{"formula": "TiRhIrAl", "sg": "P4mm", "xc": "GGA-PBE", "mean atomic volume [A^3/atom]": 14.5}
{"formula": "ordered Mg0.5Zn0.5O", "sg": "P-6m2", "case": "-3% (0001) biaxial strain, out-of-plane dimension fixed", "xc": "PBEsol+U", "effective mass of electrons [m_0]": 0.29}
{"formula": "ordered Zr0.5Hf0.5N", "sg": "R-3m", "xc": "r²SCAN", "theoretical bandgap energy [eV]": 0.00}
{"formula": "full-Heusler HfNi2Sn", "sg": "Fm-3m", "observed": "density 11.35 g/cm³ (AlCu2Mn type, powder, X-ray density), a = 6.24 Å (diffraction)", "xc": "GGA-PBEsol", "mass per unit volume [g/cc]": 11.59, "average nearest-neighbor distance ⟨dNN⟩ [Å]": 2.682, "unit-cell parameter a [Å]": 6.193, "average Sn-site bond length (8 nearest neighbors) [Å]": 2.682}
{"formula": "PdBiSe", "sg": "P213", "xc": "rSCAN", "near-Fermi-level density of states (DOS, window half-width ≈ 0.4 eV) [states/eV per atom]": 0.395}
{"formula": "Zr2TaC3", "sg": "P-3m1", "xc": "LDA (VWN)", "near-Fermi-level density of states (DOS, window half-width ≈ 0.2 eV) [states/eV per atom]": 0.256}
{"formula": "NaCl-type lanthanum monotelluride", "observed": "band gap 0 eV (NaCl type, a metal, no gap)", "xc": "GGA-PBE", "theoretical bandgap energy [eV]": 0.00}
{"formula": "InP (indium(III) phosphide)", "case": "under uniaxial strain of -2.4% in the [111] direction", "observed": "unstrained InP (F-43m): Poisson's ratio 0.36; unstrained InP (zincblende, F-43m): longitudinal speed of sound 5.13 km/s (300 K), transverse speed of sound 3.1 km/s (300 K), Debye temperature 420 K (273 K, calorimetric)", "xc": "GGA-PBEsol", "Poisson's ratio (Hill)": 0.302, "longitudinal wave speed cL in a polycrystal [km/s]": 4.836, "transverse elastic wave velocity in the polycrystal [km/s]": 2.574, "Debye temperature ΘD from the average sound velocity [K]": 292.4}